Simulation summary

compound  space group  system  measured  theory  remark  result
WMoSe2Te2  P3m1  +2.25% biaxial strain in the (0001) plane  -  PBE0  -  calculated direct gap E_g,dir 2.174 eV
orthorhombic Nb2Mo2Ge3Si5  Amm2  -  -  PBEsol  -  calculated bandgap 0.0 eV
SrZrO3  P4/mmm  on the lattice of SrRuO3  -  PBE  -  calculated bandgap 3.5 eV
CdZn3S2Se2  R3m  +2.4% biaxial strain in the (11-20) plane  -  PBEsol  without LO-TO splitting  maximum zone-center phonon frequency (no LO-TO splitting) 315 cm⁻¹
tetragonal Ti2PtNiGe2  P-4m2  -  -  r2SCAN  -  harmonic mean of the directional hole effective masses 0.699 m0
monoclinic Mg2CdZnSe4  Pm  -  -  PET-OMat-S (machine-learned potential)  -  minimum optical phonon frequency ω_min at the Γ point (imaginary modes negative) 43.51 cm⁻¹
tetragonal GaAl3N4  P-4m2  (110) plane strained biaxially by -2.4%  Al0.75Ga0.25N (alloy, wurtzite, P63mc): band gap 5.25 eV (film, 300 K, deep-UV photoluminescence)  HSE06@PBE  -  calculated direct gap E_g,dir 4.530 eV
Bi2CuSn  Pm  -  -  LDA  doubtful  average Fermi velocity 8.622 10⁵ m/s
InGaN2  R3m  -  -  PBE  -  volume 14 Å³/atom
trigonal WNb2C3  P-3m1  (0001) plane strained biaxially by +2%, remaining dimensions unchanged  -  PBE  -  average nearest-neighbor distance 2.242 Å; shortest W–neighbor distance in the first coordination shell 2.222 Å; longest center-to-vertex distance in the W coordination polyhedron 2.222 Å
brannerite-type CdV2O6  C2/m  +2% biaxial strain in the (010) plane  -  revPBE  -  harmonic mean of the directional hole effective masses 1.222 m0
hexagonal In2GaAlS6  P-6m2  -  -  PBEsol  -  minimum optical phonon frequency ω_min at the Γ point (imaginary modes negative) -122.1 cm⁻¹
tetragonal Y2Ga2AlN5  I4mm  -  -  MACE-MPA-0 (machine-learned potential)  -  minimum optical phonon frequency ω_min at the Γ point (imaginary modes negative) -337.4 cm⁻¹
orthorhombic PbHgO2  Pmma  at the lattice parameters of PbCdO2  -  r2SCAN+rVV10  -  calculated bandgap 0.0 eV
AlB2-type YB2  P6/mmm  +1% biaxial strain in the (0001) plane  unstrained YB2 (P6/mmm): volume 12.12 Å³/atom (diffraction)  PET-MAD-S 1.6 (machine-learned potential)  -  volume 12 Å³/atom
cubic LaSnAlTiO6  F-43m  under uniaxial strain of -3.6% in the [001] direction  -  PBE  -  conduction-band effective mass 1.10 m0
trigonal CdMn2GeO6  P-3m1  -  -  PBEsol  -  theoretical density 5.846 g/cc; average nearest-neighbor distance 1.928 Å; a-axis lattice constant 3.302 Å; cell length c 11.76 Å; ⟨d_NN⟩ (Ge site, 8-fold coordination) 2.253 Å
rhombohedral Na2TaNbO6  R3  -  -  PW91  -  calculated direct gap E_g,dir 2.469 eV
Ge6Si5C  P3m1  -2.4% biaxial strain in the (11-20) plane, other dimensions held  -  PBEsol  -  near-Fermi-level density of states (DOS, window half-width ≈ 0.4 eV) 0.094 states/eV per atom; total energy per atom referenced to zero strain 16.58 meV atom⁻¹; avg. in-plane stress (+ = tension) -5.820 GPa
rhombohedral W3Re  R-3m  -  -  PBEsol  -  near-Fermi-level density of states (DOS, window half-width ≈ 0.2 eV) 0.706 states/eV per atom; average Fermi velocity 6.530 10⁵ m/s
trigonal CaCuNiF6  P-31c  -  -  r2SCAN  -  largest on-site spin moment 1.780 μB
tetragonal Lu2Pd2Pb  P4/mbm  -  -  r2SCAN+rVV10  -  formation enthalpy -0.9 eV/atom
NaCl-type SnSe  -  -  SnSe (α, Pnma): shear modulus 16 GPa, Young's modulus 39 GPa, Poisson's ratio 0.22  PBEsol  -  shear modulus (VRH average) 32.50 GPa; E_VRH 81.74 GPa; C11 147.4 GPa; C12 10.59 GPa; C44 18.73 GPa; Poisson's ratio (Hill) 0.258
rhombohedral In4BAsSb4  R3m  -  -  TPSS  doubtful: it includes the strain energy of another functional's geometry  formation enthalpy 0.2 eV/atom
IrCo3  Pm-3m  on the lattice of TiCo3  -  PBE  -  near-Fermi-level density of states (DOS, window half-width ≈ 0.2 eV) 1.542 states/eV per atom; average Fermi velocity 2.715 10⁵ m/s; spin polarisation near the Fermi level -25.08 %; largest on-site spin moment 1.496 μB
orthorhombic Ta2TiSi6  C222  -  -  PBEsol  -  volume 14 Å³/atom
Pd  -  (001) plane strained biaxially by +2%  -  PBEsol  -  near-Fermi-level density of states (DOS, window half-width ≈ 0.2 eV) 2.090 states/eV per atom; average Fermi velocity 2.999 10⁵ m/s; total energy per atom referenced to zero strain 4.659 meV atom⁻¹; avg. in-plane stress (+ = tension) 2.343 GPa
monoclinic InS  C2/m  -  InS (β, orthorhombic): smallest direct gap 2.58 eV  PBE+D3(BJ)  -  calculated direct gap E_g,dir 1.467 eV
monoclinic LiFeP2O7  P2_1  (001) plane strained biaxially by +1.5%  -  PBEsol  -  longest center-to-vertex distance in the O coordination polyhedron 1.616 Å; perpendicular strain ε_⊥ along the (001) normal -0.881 %
trigonal AgGaSeTe  P3m1  -  -  PBE+D3(BJ)  -  volume 28 Å³/atom
cubic TiSiO4  F-43m  starting from the F-43m structure  -  rigid-ion Morse (force field)  -  bulk modulus 109 GPa
Ag5Sb  R32  -  -  PBEsol  -  near-Fermi-level density of states (DOS, window half-width ≈ 0.2 eV) 0.304 states/eV per atom